With vdW-DF-cx, we obtain for IrPt2Al2 (P-3m1) a bulk modulus of 186 GPa.
Calculations on chalcopyrite zinc germanium arsenide (I-42d) with DFT (r2SCAN) yield a volume of 22.6 Å³ per atom. Experimentally, it has a volume of 22.40 Å³/atom (diffraction).
With LDA+U, we obtain for vanadium(III) fluoride (Pm-3m) a net magnetic moment of 0.50 μB per atom.
Calculations on NSe2O (P-1) with r2SCAN+D3(BJ) (remark: without LO-TO splitting) yield a highest zone-center phonon frequency of 859 cm⁻¹.